{"compound": "Pb6SSe5", "space_group": "C2/m", "system": "+1% biaxial strain in the (100) plane", "method": "r2SCAN", "remark": "without LO-TO splitting", "top zone-centre optical mode [cm^-1]": 164}
{"compound": "tetragonal Rh2ZnSi", "space_group": "P4/mmm, no. 123", "method": "MACE-MPA-0 (machine-learned potential)", "formation energy [eV/atom]": -0.70}
{"compound": "tetragonal TiTaZn2", "space_group": "P4/mmm, no. 123", "method": "MACE-MPA-0 (machine-learned potential)", "bulk modulus K [GPa]": 143}
{"compound": "orthorhombic perovskite MgTiO3", "space_group": "Pnma, no. 62", "method": "PBEsol", "remark": "without LO-TO splitting", "top zone-centre optical mode [cm^-1]": 780, "observed": "MgTiO3 (R-3): highest zone-centre phonon 714 cm⁻¹ (powder, 293 K, Raman spectroscopy)"}
{"compound": "rutile SnO2", "space_group": "P42/mnm, no. 136", "system": "-2% uniaxial strain along [001]", "method": "PBEsol", "average volume per atom [Å³/atom]": 12.1, "observed": "unstrained SnO2 (P42/mnm): volume 11.91 Å³/atom (diffraction)"}
{"compound": "tetragonal Si4C3Ge", "space_group": "I-42m, no. 121", "method": "PBEsol", "average volume per atom [Å³/atom]": 12.5}
{"compound": "tetragonal Ga2AlP2As", "space_group": "I-4m2, no. 119", "method": "r2SCAN+D3(BJ)", "reciprocal of the direction-averaged inverse hole effective mass [mₑ]": 0.253}
{"compound": "monoclinic Sc4GeSe2Te", "space_group": "P2/m, no. 10", "method": "optPBE-vdW", "calculated band gap [eV]": 0.00}
{"compound": "orthorhombic CoPdCu", "space_group": "Imm2, no. 44", "method": "MACE-MPA-0 (machine-learned potential)", "Hill-averaged shear modulus G_H [GPa]": 62.13, "E_VRH [GPa]": 164.2, "polycrystalline Poisson's ratio ν (Hill average)": 0.321, "v_L (polycrystal) [km s⁻¹]": 4.921, "speed of sound (shear waves, polycrystal) [km s⁻¹]": 2.525, "elastic Debye temperature θ_D [K]": 358.1}
{"compound": "monoclinic Ti6C5", "space_group": "C2/m, no. 12", "method": "LAK", "remark": "doubtful: it includes the strain energy of another functional's geometry", "formation energy [eV/atom]": -0.95}
{"compound": "tetragonal Ba4GeP", "space_group": "P4/mmm, no. 123", "system": "+1.8% shear strain between [110] and [001]", "method": "r2SCAN", "minimum optical phonon frequency ω_min at the Γ point (imaginary modes negative) [cm^-1]": 33.18}
{"compound": "rhombohedral BeCd3ZnTe5", "space_group": "R3m, no. 160", "method": "r2SCAN", "average volume per atom [Å³/atom]": 31.3}
{"compound": "tetragonal NiPtAl4", "space_group": "P4/mmm, no. 123", "method": "WC", "density of states within about 0.4 eV of the Fermi energy [states/eV per atom]": 0.415}
{"compound": "In3AlAsSb3", "space_group": "Pm", "method": "PBEsol", "elastic Debye temperature θ_D [K]": 216.9}
{"compound": "trigonal MgHg3S4", "space_group": "P3m1, no. 156", "system": "+6.75% shear strain between [1-100] and [0001]", "method": "vdW-DF-cx", "calculated E_g (direct) [eV]": 0.219}
{"compound": "trigonal TiSi2O6", "space_group": "P-31m, no. 162", "method": "RPA@r2SCAN", "formation energy [eV/atom]": -2.97}
{"compound": "orthorhombic Ir5Si", "space_group": "Cmmm, no. 65", "method": "r2SCAN", "average volume per atom [Å³/atom]": 13.9}
{"compound": "AgHfVO5", "space_group": "C2/c", "method": "MACE-MPA-0+D3(BJ) (machine-learned potential)", "remark": "doubtful: it relaxed to a cell whose proportions differ from the given one's by over 8%; without LO-TO splitting", "top zone-centre optical mode [cm^-1]": 880}
{"compound": "CaIrGe2", "space_group": "R-3m", "method": "WC", "density of states within about 0.2 eV of the Fermi energy [states/eV per atom]": 0.585, "mean Fermi speed [10⁵ m/s]": 4.117}
{"compound": "cubic LiMoOsIn", "space_group": "F-43m, no. 216", "method": "HSE06", "remark": "without LO-TO splitting", "top zone-centre optical mode [cm^-1]": 426}
{"compound": "In2GaAlSb4", "space_group": "I-42m", "method": "PBEsol", "remark": "without LO-TO splitting", "top zone-centre optical mode [cm^-1]": 288}
{"compound": "S", "space_group": "Cmcm", "method": "rev-vdW-DF2", "calculated band gap [eV]": 1.01, "observed": "S (native sulfur, Fddd): band gap 2.6 eV (approximate)"}
{"compound": "tetragonal AgCu5", "space_group": "P4/mmm, no. 123", "system": "+0.75% uniaxial strain along [110]", "method": "EAM (force field)", "average volume per atom [Å³/atom]": 12.8}
{"compound": "tetragonal Ti3RuRh2", "space_group": "P4/mmm, no. 123", "method": "r2SCAN", "density of states within about 0.4 eV of the Fermi energy [states/eV per atom]": 1.037, "highest Gamma-point phonon wavenumber of the calculated cell [cm^-1]": 275.4}
{"compound": "trigonal Rb2TeO3", "space_group": "P321, no. 150", "system": "+1.5% biaxial strain in the (0001) plane, other dimensions held", "method": "HSE06", "average nearest-neighbor distance ⟨d_NN⟩ [Å]": 2.233, "shortest center-to-vertex distance in the Rb coordination polyhedron [Å]": 2.885, "maximum first-shell Rb–neighbour separation r_max [Å]": 3.220}
{"compound": "monoclinic LaYSe4", "space_group": "C2/m, no. 12", "method": "HISS", "average volume per atom [Å³/atom]": 28.3}
{"compound": "Ba2CuTeO6", "space_group": "I4/mmm", "method": "PBEsol", "density of states within about 0.2 eV of the Fermi energy [states/eV per atom]": 0.158, "largest atomic spin magnetic moment [μ_B]": 0.539}
{"compound": "K4Cu4SeS3", "space_group": "Imm2", "system": "+1.2% biaxial strain in the (010) plane", "method": "PBEsol", "strain-induced change in total energy [meV atom⁻¹]": 2.936, "average in-plane normal stress (+ tensile, − compressive) [GPa]": 1.760}
{"compound": "tetragonal Pd2CuIn", "space_group": "P4/mmm, no. 123", "method": "r2SCAN+rVV10", "formation energy [eV/atom]": -0.44}
{"compound": "Ti4WCu3", "space_group": "P4/mmm", "system": "on the lattice of Ti4WZn3", "method": "HSE06", "calculated band gap [eV]": 0.00}
{"compound": "hexagonal Hf4AuGeN2", "space_group": "P-6m2, no. 187", "method": "HSE06", "density of states within about 0.2 eV of the Fermi energy [states/eV per atom]": 0.292}
{"compound": "Ca2TaO3", "space_group": "C2/m", "method": "TASK", "remark": "doubtful: a missing or small moment may come from starting with too little spin, or none", "density of states within about 0.4 eV of the Fermi energy [states/eV per atom]": 0.206}